Simulation summary

- CrB in Cmcm: B3LYP lattice constant a 2.931 Å, lattice constant b 7.909 Å, lattice constant c 2.943 Å [observed: a = 2.96, b = 7.81, c = 2.94 Å (diffraction, on the paper's own axes)]
- CsCl-type TlBr in Pm-3m: PET-OMat (a learned potential that was trained on PBE), at its own relaxed structure and not DFT's formation energy -0.85 eV/atom [observed: formation enthalpy = -172.5 kJ/mol (298 K)]
- alpha-MoO3: PBE+D3 (remark: D3 may have made this false) lattice constant a 14.503 Å, lattice constant b 3.674 Å, lattice constant c 3.919 Å [observed: a = 13.864, b = 3.698, c = 3.958 Å (powder X-ray diffraction, on the paper's own axes)]
- zinc-blende BAs: GGA-PBE volume 13.9 Å³/atom [observed: volume = 13.63 Å³/atom (diffraction)]
- KYbSiS4 in P2_1: rVV10 formation energy -1.32 eV/atom
- ScAg2 in I4/mmm: rVV10 formation energy -0.31 eV/atom
- Al2W3O12 in Pbcn: r²SCAN+D3 (remark: D3 may have made this false) highest phonon at Γ with LO-TO splitting 1065 cm⁻¹
- CsBi4Te6 in C2/m: r²SCAN+D3 formation energy -0.44 eV/atom
- NH4Cl phase III: r²SCAN+D4 volume 9.2 Å³/atom
- Cs2ZnGe3Se8 in P2_12_12_1: B3LYP (remark: it relaxed far from the starting structure) lattice constant a 7.789 Å, lattice constant b 14.465 Å, lattice constant c 18.246 Å [observed: a = 7.576, b = 12.619, c = 17.654 Å (293 K, diffraction, on the paper's own axes)]
- hcp Tl: optB86b-vdW longitudinal speed of sound 1.93 km/s, transverse speed of sound 0.784 km/s, Debye temperature 83.4 K [observed: longitudinal speed of sound = 1630 m/s (293 K), transverse speed of sound = 480 m/s, Debye temperature = 78.5 K (low-temperature value)]
- orthorhombic perovskite LaGaO3: r²SCAN+D3 isotropic shear modulus 90.0 GPa, isotropic Young's modulus 232 GPa, isotropic Poisson's ratio 0.290, elastic constant C11 302 GPa, elastic constant C12 108 GPa, elastic constant C13 117 GPa